Computed values

Within DFT (PBEsol), cubic spinel GeO4Zn2 is found to have a min. optical phonon freq. at Γ (imag. as negative) of 103.2 1/cm, an orientation-averaged phonon thermal conductivity at 300 K of 11.17 W/mK and an average lattice thermal conductivity of the isotopically pure crystal at 300 K of 11.42 W/mK.

Within r2SCAN meta-GGA, AgBr3Pb [Pm, No. 6] (remark: without LO-TO splitting) is found to have a highest phonon wavenumber at q = 0 (without LO–TO splitting) of 152 1/cm.

Within DFT (PBEsol), AgAlTe2 [Pmn21, No. 31] is found to have a volume per atom of 30.1 A^3/atom. Experimentally, AgAlTe2 (I-42d) has a volume of 29.31 Å³/atom (diffraction).

Ruddlesden-Popper Ba2O4Sn (+1% axial strain in the [110] direction) was studied in DFT (PBEsol), where its strain energy E_s equals 0.747 meV atom⁻¹ and its axial stress under uniaxial loading (tensile positive) equals 1.469 GPa.

Within r2SCAN meta-GGA, Be2CdZn3Se6 [P3m1] is found to have a min. optical phonon freq. at Γ (imag. as negative) of 30.99 1/cm, a relative permittivity ε_r (electronic contribution, averaged over directions) of 6.081 and a n_avg (long-wavelength limit, mean over directions) of 2.466.

Within DFT (PBEsol), NaSbSe2 [R-3m, No. 166] is found to have a volume per atom of 25.3 A^3/atom.

Within rVV10, ordered Sn0.5Ge0.5Se2 [C2/m, No. 12] (+1.5% biaxial strain parallel to (100)) is found to have a min. optical phonon freq. at Γ (imag. as negative) of 54.87 1/cm.

C2CsCu [P4/mmm, No. 123] (in the RbCuC2 lattice) was studied in r2SCAN meta-GGA (remark: without LO-TO splitting), where its highest phonon wavenumber at q = 0 (without LO–TO splitting) equals 1991 1/cm. When unstrained C2CsCu (P42/mmc) is measured, the highest zone-centre phonon is 1945 cm⁻¹ (powder, Raman).

TaNbAsBi [Pc] was studied in PET-OMAD-S (machine-learned potential), where its VRH shear modulus G equals 55.69 GPa, its Young's modulus E in the Hill approximation equals 147.8 GPa, its Poisson's ratio (Hill) equals 0.327, its longitudinal wave velocity of the polycrystalline aggregate equals 4.301 km/s, its polycrystalline shear wave velocity equals 2.183 km/s and its Debye temperature Θ_D from the average sound velocity equals 269.2 K.

Within r2SCAN meta-GGA, As3Ba [P21/c, No. 14] is found to have a highest Γ-point phonon frequency of the simulation cell of 261.6 1/cm.

Within r2SCAN meta-GGA, Al3Ni5 [Cmmm, No. 65] is found to have a mean density of states in a window of roughly ±0.2 eV centred on E_F of 0.394 states/eV per atom.

Ge2O3 [R-3] was studied in DFT-LDA, where its bulk modulus B_0 equals 56 GPa.

Ag4CaMgSe8 [I-4, No. 82] was studied in DFT-LDA, where its volume per atom equals 22.1 A^3/atom.

AuNb [Pmma, No. 51] was studied in DFT (PBEsol), where its bulk modulus B_0 equals 203 GPa.

NiAs-type BaO [P63/mmc] was studied in r2SCAN meta-GGA, where its static relative permittivity equals 23.3. Experiment gives BaO (rocksalt, Fm-3m) a static permittivity of 34.

Within DFT (PBEsol), AlCo [P213, No. 198] is found to have a mean density of states in a window of roughly ±0.2 eV centred on E_F of 0.816 states/eV per atom.

Within HSE06 hybrid DFT, PtNiCuAl3 [P3m1] is found to have a ΔH_f of -0.73 eV/atom.

AuFe4Zr [F-43m, No. 216] (-1.5% biaxial strain parallel to (001)) was studied in BEEF-vdW, where its magnetic moment equals 1.40 Bohr magnetons per atom.

ordered AlP0.5As0.5 [P3m1, No. 156] was studied in DFT (PBEsol), where its min. optical phonon freq. at Γ (imag. as negative) equals 82.77 1/cm, its relative permittivity ε_r (electronic contribution, averaged over directions) equals 8.917 and its n_avg (long-wavelength limit, mean over directions) equals 2.986.

BCNa [P63/mmc, No. 194] was studied in DFT (PBEsol), where its volume per atom equals 9.5 A^3/atom.

Within SevenNet-l3i5 (machine-learned potential), ordered Zr0.5Ti0.5Si [Pmc21, No. 26] is found to have a VRH shear modulus G of 75.99 GPa, a Young's modulus E in the Hill approximation of 193.6 GPa, a total-energy difference E − E_Pmn21 of 13.22 meV atom⁻¹, a Poisson's ratio (Hill) of 0.274, a longitudinal wave velocity of the polycrystalline aggregate of 7.062 km/s and a polycrystalline shear wave velocity of 3.939 km/s.

BrClFr3H [C2/m, No. 12] was studied in r2SCAN meta-GGA, where its average nearest-neighbor distance around Cl (CN = 6) equals 3.595 angstrom and its average nearest-neighbor distance around Br (CN = 6) equals 3.663 angstrom.

CuSiO3 [Pmma] was studied in rMS-RPBEl (remark: not the ground state), where its largest local spin magnetic moment μ_spin equals 0.695 μB.

Within MS0, Mo3Nb [Fm-3m, No. 225] is found to have a ΔH_f of -0.09 eV/atom.